[PET-MAD-S 1.6 (machine-learned potential)] Li₂ThGeSeS₃ [Pm]: highest zone-centre vibration of the computed cell = 313.7 cm⁻¹
[HSEsol] ScNb2B6 [P6/mmm]: bulk modulus = 285 GPa
[DFT-r2SCAN] intermetallic ZrScV₁₀ [C2/m]: density = 6.029 g/cm³, mean distance to the nearest neighbour = 2.504 Å, lattice constant a = 9.082 Å, lattice constant b = 6.127 Å, lattice constant c = 6.784 Å, β of the conventional cell = 109.6 °
[DFT-HSE06] potassium rubidium beryllium arsenide (K₃RbBeAs₂) [R3m]: theoretical band gap = 1.5 eV
[SOGGA11] hafnium niobium molybdenum carbide (Hf₄NbMoC₆) [C2/m]: energy of formation = -1.0 eV/atom
[DFT-r2SCAN] B2 TiCo [Pm-3m], +2.25% shear strain between [001] and [110]: net moment = 0.4 μB/atom
[AM05] orthorhombic AgAlO₂: theoretical band gap = 0.8 eV; vs lab value: band gap = 2.95 eV (powder)
[DFT-r2SCAN] TeO₂ [Fdd2]: lattice constant b = 10.39 Å, lattice constant c = 4.496 Å, density = 5.530 g/cm³, mean distance to the nearest neighbour = 1.885 Å; vs lab value: TeO2 (paratellurite, P41212): density = 5.9 g/cm³ (single crystal, 293 K)